Calculated properties

| crystal | space group | system | functional | remark | highest zone-center phonon frequency [cm⁻¹] | expt. |
|---|---|---|---|---|---|---|
| Ir2 Nb1 O8 Ru1 | Cmm2 | - | SevenNet-l3i5 (machine-learned potential) | without LO-TO splitting | 721 | - |
| RuAsP | Pmn21 | -2.25% uniaxial strain along [001], other dimensions held | GGA-PBE | without LO-TO splitting | 458 | - |
| B2 Ba1 Zn2 | I4/mmm | - | GGA-PBE | without LO-TO splitting | 422 | - |
| Ca1 Cl6 La1 Na1 | P312 | - | PET-MAD-S 1.6 (machine-learned potential) | without LO-TO splitting | 268 | - |
| C5 Hf2 Mo2 Nb1 | I4/mmm | - | PET-MAD-S 1.6 (machine-learned potential) | without LO-TO splitting | 648 | - |
| anhydrous lithium hydroxide (LiOH) | R3m | under uniaxial strain of -3% in the [0001] direction | GGA-PBEsol | without LO-TO splitting | 3548 | unstrained LiOH (P4/nmm): highest zone-centre phonon = 3678 cm⁻¹ (powder, infrared absorption) |
| Mo1 Re1 S6 | P4/m | - | GGA-PBEsol | without LO-TO splitting | 462 | - |
| Ca1 Cd1 Cl4 | - | atomically thin sheet, uniaxial strain εyy = +1.5%, y in-plane and ⊥ shortest lattice vector | PET-OMat-S (machine-learned potential) | without LO-TO splitting | 260 | - |
| B2AsSb | P3m1 | - | GGA-PBE | without LO-TO splitting | 651 | - |
| ordered Sc0.4In0.2Al0.4N | R-3m | - | GGA-PBEsol | without LO-TO splitting | 709 | - |
| Cu2 Ga2 Hf1 O8 Sn1 | Imm2 | - | SevenNet-l3i5 (machine-learned potential) | without LO-TO splitting | 685 | - |
| zincblende Si0.5Ge0.5 | - | at 2 GPa | GFN1-xTB (tight binding) | without LO-TO splitting | 348 | Si0.5Ge0.5 (diamond-type random alloy, Fd-3m): highest zone-centre phonon = 490 cm⁻¹ (film, 300 K, Raman scattering) |
| cubic gallium(III) phosphide | - | (110) in-plane biaxial strain of +1% | PW91 | without LO-TO splitting | 349 | unstrained GaP (F-43m): highest zone-centre phonon = 364.8 cm⁻¹ (far-infrared ellipsometry) |
| Ge1 Mg1 O6 Si2 | R3 | - | MACE-MPA-0 (machine-learned potential) | doubtful: it relaxed to a cell whose proportions differ from the given one's by over 8%; without LO-TO splitting | 782 | - |
| Hf1 Pd1 Si1 W1 | Pmmm | at 5 GPa | SevenNet-l3i5 (machine-learned potential) | doubtful: it relaxed to a cell whose proportions differ from the given one's by over 8%; without LO-TO splitting | 269 | - |
| Tl3SbS3 | R3m | +0.75% uniaxial strain along [11-20] | r²SCAN | without LO-TO splitting | 323 | unstrained Tl3SbS3 (R3m): highest zone-centre phonon = 326 cm⁻¹ (powder, 77 K, infrared absorption) |
| ordered Ge0.75Si0.25 | R3m | - | GFN1-xTB (tight binding) | without LO-TO splitting | 322 | - |
| ordered W0.5Mo0.5S2 | - | atomically thin sheet, in-plane εxx = εyy = +0.5% | MACE-MPA-0+D3(BJ) (machine-learned potential) | without LO-TO splitting | 448 | - |
| wurtzite gallium(III) arsenide | - | - | SevenNet-l3i5 (machine-learned potential) | without LO-TO splitting | 218 | GaAs (P63mc): highest zone-centre phonon = 267 cm⁻¹ (nanostructure, Raman scattering at room temperature) |
| CaCl2-type platinum(IV) oxide | - | (001) in-plane biaxial strain of -1.2% | r²SCAN | without LO-TO splitting | 732 | unstrained PtO2 (α, P-3m1): highest zone-centre phonon = 560 cm⁻¹ (Eg, highest of Raman-active modes only, Raman scattering) |
| Pb3 S2 Sn1 Te2 | P4/mmm | - | PET-OMat-S (machine-learned potential) | without LO-TO splitting | 181 | - |
| HfSiC2 | R3m | - | PET-OMat-S+D3(BJ) (machine-learned potential) | without LO-TO splitting | 784 | - |
| Ga1 In2 Tb1 | Fm-3m | - | MACE-MPA-0 (machine-learned potential) | without LO-TO splitting | 99 | - |
| C6 Li1 | P6/mmm | (0001) in-plane biaxial strain of +3% | GGA-PBE | without LO-TO splitting | 1213 | unstrained C6 Li1 (P6/mmm): highest zone-centre phonon = 1595 cm⁻¹ (Raman) |
| CaCO3 | Ama2 | at 5 GPa | GGA-PBE | without LO-TO splitting | 1551 | CaCO3 (Pnma) at ambient pressure: highest zone-centre phonon = 1575 cm⁻¹ (298 K, Raman spectroscopy) |
| As4 Ba8 H2 O1 | I4/mmm | - | GGA-PBEsol | without LO-TO splitting | 921 | - |
| Ge1 Hf1 O8 Si2 | P2 | - | SevenNet-l3i5 (machine-learned potential) | without LO-TO splitting | 886 | - |
| ordered HgS0.5Se0.5 | Pmc21 | - | GGA-PBEsol | without LO-TO splitting | 259 | - |
| ordered Hf0.5Zr0.5B | P4/mmm | - | GGA-PBE | without LO-TO splitting | 538 | - |
| CdHgTe2 | P3m1 | - | r²SCAN | without LO-TO splitting | 139 | - |
| Br4 Li1 Sc1 | Cmmm | - | SevenNet-0+D3(BJ) (machine-learned potential) | without LO-TO splitting | 262 | - |
| Al2 In1 N3 | P3m1 | (0001) in-plane biaxial strain of -3% | GGA-PBEsol | without LO-TO splitting | 811 | - |